PBEsol predicts that HfWMo2N4 in P3m1 has a volume of 10.2 Å³/atom.

MACE-MPA-0 (machine-learned potential) predicts that LaRh2InSn in I4mm has a bulk modulus of 65 GPa.

rev-vdW-DF2 gives tungstenite (WS₂) in #194 (remark: without LO-TO splitting) a highest zone-center phonon of 430 cm-1. Measurements on WS2 (P63/mmc) find a highest zone-centre phonon of 438.3 cm⁻¹ (powder, 300 K, infrared reflectance).

PBE gives trigonal magnesium lutetium carbide (MgLu₂C₂) in #164 a formation energy of -0.04 eV/atom.

PBEsol predicts that VNb2TaO8 in Cmm2 (-1% biaxial strain in the (001) plane) has a volume of 11.2 Å³/atom.

PBEsol predicts that β-LiAl in Fd-3m (remark: without LO-TO splitting) has a highest zone-center phonon of 368 cm-1.

MACE-MPA-0 (machine-learned potential) gives tetragonal copper tin zinc oxide (CuSnZnO₃) in #99 (remark: doubtful: it includes the strain energy of another functional's geometry) a formation energy of -1.03 eV/atom.

EAM (force field) gives orthorhombic W-Mo compound WMo₂ in #69 (remark: without LO-TO splitting) a highest zone-center phonon of 256 cm-1.

WC predicts that RbNaSe in Cmcm has a volume of 33.2 Å³/atom.

PBEsol gives cubic AlP ((110) biaxial strain, ε_∥ = +1%, ε_⊥ = 0) an energy relative to the unstrained cell of 2.528 meV/atom and a mean in-plane stress, positive in tension of 2.010 GPa.

r²SCAN+D4 gives orthorhombic Mg-Ag compound MgAg₂ in #63 (external pressure of 12 GPa) a density of states within about 0.2 eV of the Fermi level of 0.270 states/eV per atom.

PBE predicts that Cd8SSeTe6 in Pmm2 (+0.5% biaxial strain in the (100) plane) has a calculated smallest direct gap of 0.415 eV.

PBE gives In2AlNAs2 in Imm2 a formation energy of -0.13 eV/atom.

LDA gives CuIn2 in Amm2 a density of states within about 0.2 eV of the Fermi level of 0.384 states/eV per atom.

PET-OMAD-S+D3(BJ) (machine-learned potential) predicts that trigonal As₂Te₂ClI in #156 has an elastic constant C44 of 20.03 GPa and a Poisson's ratio (Hill average) of 0.285.

r²SCAN+rVV10 gives trigonal Ge₂Sc₂S₅ in #164 a hole mass (harmonic mean over directions) of 0.373 m_e.

PBE predicts that In3PSb2 in I-4m2 has a bulk modulus of 43 GPa.

PET-OMAD-S (machine-learned potential) predicts that In4Ga4Se6TeS in Amm2 (-1% uniaxial strain along [010]) has a volume of 24.7 Å³/atom.

PBE gives LuNi₂ Laves phase in #227 (-0.8% uniaxial deformation along [001]) a volume of 14.8 Å³/atom. Experiment gives unstrained LuNi2 (Fd-3m) a volume of 14.69 Å³/atom (diffraction).

LAK predicts that SnGeTe2 in P4/mmm (remark: doubtful: it includes the strain energy of another functional's geometry) has a formation energy of 0.07 eV/atom.

SCAN gives orthorhombic LaHfNO₂ in #74 (remark: doubtful: it includes the strain energy of another functional's geometry) an energy relative to the Pmma structure of -61.96 meV/atom.

PBE predicts that AlGa3P4 in P-43m has a hole mass (harmonic mean over directions) of 0.234 m_e.

Stillinger-Weber (force field) predicts that tetragonal cadmium zinc selenide (Cd₂ZnSe₃) in #119 ((001) plane strained biaxially by -1%) has an energy relative to the unstrained cell of 1.663 meV/atom and a mean in-plane stress, positive in tension of -1.036 GPa.

r2SCAN predicts that hexagonal scandium cadmium indium oxide (ScCd₂InO₅) in #194 has a volume of 14.5 Å³/atom.